Calculated properties

At the r²SCAN level, the beryllium palladium sulfide BePdS₂ (space group P4̄m2, #115) shows an off-diagonal fraction κ_OD/κ_L at 300 K (BTE, r2SCAN) of 0.0 %, a κ_ph anisotropy ratio (max/min, 300 K, r2SCAN-BTE) of 5.42, a lattice thermal conductivity along the least conductive direction at 300 K (BTE, r2SCAN) of 7.76 W m-1 K-1, a r2SCAN Boltzmann-equation mean phonon linewidth relative to frequency at 300 K of 0.3 %, a lattice thermal conductivity along the most conductive direction at 300 K (BTE, r2SCAN) of 42.03 W m-1 K-1 and a thermal-conductivity-weighted median phonon mean free path at 300 K from r2SCAN BTE calculations of 87.6 nm.

According to Boltzmann equation in r2SCAN, hexagonal SmPO₄ has an off-diagonal fraction κ_OD/κ_L at 300 K (BTE, r2SCAN) of 6 %, a r2SCAN direction-averaged lattice thermal conductivity κ_L at 300 K of 4.2 W m-1 K-1, a κ_ph anisotropy ratio (max/min, 300 K, r2SCAN-BTE) of 1.79, a lattice thermal conductivity along the least conductive direction at 300 K (BTE, r2SCAN) of 3.32 W m-1 K-1 and a mean relative phonon linewidth at 300 K (r2SCAN) of 1.7 %. Experimentally, SmPO4 (P21/c) has a thermal conductivity of 3.9 W/(m K) (polycrystal, 323 K).

According to r²SCAN, hexagonal La₂O₂S (temperature: 300) has an off-diagonal fraction κ_OD/κ_L at 300 K (BTE, r2SCAN) of 1 % and a 4ph scattering rate Γ_4ph normalised by the total rate for heat-carrying modes at 300 K (BTE with r2SCAN force constants) of 4 %.

According to Boltzmann equation in r2SCAN, RbBe2(BO3)F2 (space group R-3c) has an off-diagonal fraction κ_OD/κ_L at 300 K (BTE, r2SCAN) of 9 %, a r2SCAN direction-averaged lattice thermal conductivity κ_L at 300 K of 3.62 W m-1 K-1 and a r2SCAN Boltzmann-equation mean phonon linewidth relative to frequency at 300 K of 3.9 %.

According to r²SCAN, the copper nitride Cu₃N (space group Pm3̄m, #221) has an off-diagonal fraction κ_OD/κ_L at 300 K (BTE, r2SCAN) of 2 %, a κ_ph anisotropy ratio (max/min, 300 K, r2SCAN-BTE) of 1.00, a κ_L (avg., isotopically pure, 300 K, r2SCAN-BTE) of 9.58 W m-1 K-1 and a 4ph scattering rate Γ_4ph normalised by the total rate for heat-carrying modes at 300 K (BTE with r2SCAN force constants) of 22 %.

According to Boltzmann equation in r2SCAN, YZnPO (space group R3̄m, #166) has an off-diagonal fraction κ_OD/κ_L at 300 K (BTE, r2SCAN) of 2 %, a r2SCAN direction-averaged lattice thermal conductivity κ_L at 300 K of 8.6 W m-1 K-1, a κ_ph anisotropy ratio (max/min, 300 K, r2SCAN-BTE) of 1.63, a lattice thermal conductivity along the least conductive direction at 300 K (BTE, r2SCAN) of 6.03 W m-1 K-1 and a r2SCAN Boltzmann-equation mean phonon linewidth relative to frequency at 300 K of 2.0 %.

At the r²SCAN level, RuPS (space group P2₁/c, #14) shows an off-diagonal fraction κ_OD/κ_L at 300 K (BTE, r2SCAN) of 0.0 %, a lattice thermal conductivity anisotropy κ_max/κ_min at 300 K (r2SCAN) of 1.2, a lattice thermal conductivity along the least conductive direction at 300 K (r2SCAN) of 36.03 W m-1 K-1, a mean relative phonon linewidth at 300 K (r2SCAN) of 0.2 %, a lattice thermal conductivity along the most conductive direction at 300 K (BTE, r2SCAN) of 42.79 W m-1 K-1 and a thermal-conductivity-weighted median phonon mean free path at 300 K from r2SCAN BTE calculations of 109.1 nm.

At the Boltzmann equation in r2SCAN level, Nb₃SbS₆ (space group P6₃/mcm, #193) shows an off-diagonal fraction κ_OD/κ_L at 300 K (BTE, r2SCAN) of 2 % and a directionally averaged lattice thermal conductivity κ_L at 300 K from the r2SCAN phonon BTE of 7.04 W m-1 K-1.

At the r²SCAN level, wurtz-stannite Li₂CdGeO₄ shows an off-diagonal fraction κ_OD/κ_L at 300 K (BTE, r2SCAN) of 4 %, a lattice thermal conductivity anisotropy κ_max/κ_min at 300 K (r2SCAN) of 2.4, a lattice thermal conductivity along the least conductive direction at 300 K (r2SCAN) of 4.29 W m-1 K-1, a mean relative phonon linewidth at 300 K (r2SCAN) of 1.7 %, a lattice thermal conductivity along the most conductive direction at 300 K (BTE, r2SCAN) of 10.30 W m-1 K-1 and a thermal-conductivity-weighted median phonon mean free path at 300 K from r2SCAN BTE calculations of 63.4 nm.